Simulation summary

When ordered Hf0.375Ti0.625Si [Pm, #6] is calculated with DFT (PBEsol), the heat of formation is -0.9 eV per atom. We ran PET-OMAD-S (machine-learned potential) on Hf2N2S [P63/mmc, #194] and found that its heat of formation is -1.9 eV per atom. When ordered Mg0.25Zn0.75S [P-43m, #215] is calculated with PET-OMat-S (machine-learned potential), the heat of formation is -1.0 eV per atom. When lutetium(III) oxide (Lu2O3) [R-3c, #167] is calculated with DFT (PBEsol), the heat of formation is -3.6 eV per atom. Experimentally, Lu2O3 (Ia-3) has a formation enthalpy of -1878 kJ/mol (powder, 298 K, combustion calorimetry). When RuMo2IrSi8 [Cmmm, #65] is calculated with DFT (PBEsol), the heat of formation is -0.3 eV per atom. When ordered In0.2Ga0.4Al0.4As [Cm, #8] is calculated with DFT (PBE), the heat of formation is -0.4 eV per atom. When ordered CuIn0.5Al0.5O2 [Pnnm, #58] is calculated with PBE+D3(BJ) (remark: doubtful: it includes the strain energy of another functional's geometry), the heat of formation is -1.5 eV per atom. We ran PBE+D3(BJ) on TaSnSe4 [P2/m, #10] and found that its heat of formation is -0.5 eV per atom. We ran DFT (PBEsol) on BaAl2B2O7 [R32, #155] (remark: doubtful: it includes the strain energy of another functional's geometry) and found that its heat of formation is -2.9 eV per atom. When CoNi2Si6 [P-3m1, #164] is calculated with SevenNet-l3i5 (machine-learned potential), the heat of formation is -0.4 eV per atom. When ordered Hf0.5Ti0.25Zr0.25S2 [P2/m, #10] is calculated with PBE+D3(BJ), the heat of formation is -1.6 eV per atom. We ran r2SCAN meta-GGA on CdTl4As4Se [R3m, #160] (remark: doubtful: it includes the strain energy of another functional's geometry) and found that its heat of formation is -0.1 eV per atom. We ran SevenNet-0+D3(BJ) (machine-learned potential) on Mg10ZnCdO12 [P-1, #2] and found that its heat of formation is -2.6 eV per atom. We ran r2SCAN meta-GGA on KBi2 [Fd-3m] (remark: doubtful: the k-mesh, or the interpolation on it, may be too coarse) and found that its heat of formation is -0.4 eV per atom. When a 2D form of ordered Al0.5Ga0.5Te0.5Se0.5 is calculated with DFT (PBE), the heat of formation is -0.5 eV per atom. We ran DFT-LDA on ordered Hf0.5Ti0.5 [C2/m, #12] (remark: doubtful: it includes the strain energy of another functional's geometry) and found that its heat of formation is 0.1 eV per atom.